Simulation summary

VTiMoNbSi4 in Pmm2, #25, (010) plane strained biaxially by -2.4%
functional: PBEsol
volume per atom: 14.0 Å³ per atom

Hg2SSe in R3m, #160
functional: MACE-MPA-0 (machine-learned potential)
volume per atom: 29.1 Å³ per atom

zinc-blende ZnS in F-43m, #216, (110) plane strained biaxially by +1.5%
functional: PET-OMat-S (machine-learned potential)
volume per atom: 20.6 Å³ per atom
observed: unstrained ZnS (F-43m): volume 19.84 Å³/atom (diffraction)

V4CuCaO12 in P-1, #2, (001) plane strained biaxially by -0.75%
functional: LDA
largest atomic spin magnetic moment: 0.000 Bohr magnetons

GeS, atomically thin sheet
functional: r2SCAN
conduction band minimum below the vacuum level: 3.28 eV

BiSbTe3, atomically thin sheet
functional: PBEsol
conduction band minimum below the vacuum level: 4.39 eV

CrTi2Hf2C5 in R-3m, #166, (0001) plane strained biaxially by -2%
functional: PBEsol
a: 3.039 Å
unit cell dimension c: 38.09 Å
D_calc: 9.237 g/cc
average nearest-neighbor distance: 2.140 Å
shortest C–X distance (X in the first shell): 2.065 Å
maximum first-shell bond length around carbon: 2.242 Å

MoGeSi in I4mm, #107, (001) plane strained biaxially by -3%
functional: LDA
calculated VBM–CBM gap: 0.00 eV

InScH2F2 in R3m, #160
functional: rev-vdW-DF2
harmonic average of the effective mass of holes over crystal directions: 0.613 m_e

14H-SiC in P3m1, +0.8% uniaxial strain along [11-20]
functional: PBEsol
average transverse strain: -0.124 %

Fe2PtNi in Pmmm, +3% biaxial strain in the (001) plane
functional: LDA
volume per atom: 12.3 Å³ per atom

GaSbSe2Te, sheet, +3% biaxial strain in its plane
functional: PBE
lowest Γ-point phonon frequency excluding acoustic modes (imaginary reported as negative): -36.12 cm⁻¹

MgZn7O8 in Pm
functional: PBE
calculated VBM–CBM gap: 0.80 eV

GeAs2S2Te2, atomically thin sheet
functional: PBE
calculated VBM–CBM gap: 0.00 eV

NbZrHf2N4 in Cmmm, #65, uniaxial strain ε = -1.5% along [001]
functional: PBE
calculated VBM–CBM gap: 0.00 eV

Cd2Pd2Y3Li in R-3m, #166
functional: PBEsol
D(E) averaged from about 0.2 eV below to about 0.2 eV above E_F: 0.867 states/eV per atom

Bi4SSe3I4 in Pm, #6
functional: PBEsol+D3(BJ)
effective mass of electrons: 0.30 m_e

Al4TeSeS2 in P3m1, #156
functional: PET-OMat-S+D3(BJ) (machine-learned potential)
lowest Γ-point phonon frequency excluding acoustic modes (imaginary reported as negative): 15.07 cm⁻¹

W2NbSi6 in C222, #21
functional: MACE-MPA-0 (machine-learned potential)
volume per atom: 13.8 Å³ per atom

ilmenite-type MgGeO3, uniaxial strain ε = +0.75% along [11-20]
functional: LDA
average transverse strain: -0.202 %

WZn2GeO6 in R3, #146
functional: PET-OMAD-S (machine-learned potential)
lowest Γ-point phonon frequency excluding acoustic modes (imaginary reported as negative): 64.37 cm⁻¹

AgGa2As2 in Cmmm
functional: LDA
remark: doubtful: the k-mesh, or the interpolation on it, may be too coarse
D(E) averaged from about 0.2 eV below to about 0.2 eV above E_F: 0.407 states/eV per atom

CdInGaSe4 in I-4
functional: PBEsol
harmonic average of the effective mass of holes over crystal directions: 0.240 m_e

Cu3Au-type Ir3Nb
functional: optB88-vdW
D(E) averaged from about 0.2 eV below to about 0.2 eV above E_F: 0.415 states/eV per atom
average Fermi velocity: 5.920 10⁵ m/s
Hill shear modulus: 196.6 GPa
isotropic Young's modulus in the Voigt–Reuss–Hill (VRH) scheme: 487.8 GPa
elastic stiffness c11: 513.8 GPa
elastic stiffness c12: 213.5 GPa